Compound; Symmetry; Method; Remark; Result; measured
rock-salt CaS; Fm-3m; MACE-MPA-0+D3(BJ) (machine-learned potential); -; mean atomic volume 22.5 A^3/atom; volume 23.03 Å³/atom (diffraction)
calcium chloride; Fm-3m, cubic; revTPSS; -; formation energy -2.44 eV/atom; CaCl2 (hydrophilite, Pnnm): formation enthalpy -795.8 kJ/mol (298.15 K)
zincblende aluminum phosphide; F-43m, cubic; PET-OMAD-S (machine-learned potential); -; mean atomic volume 20.5 A^3/atom; -
GaAl₂SbP₂; P3m1, trigonal; r2SCAN+rVV10; doubtful: the gap is so narrow that the bands may be inverted; conduction-band effective mass 0.14 m_e; -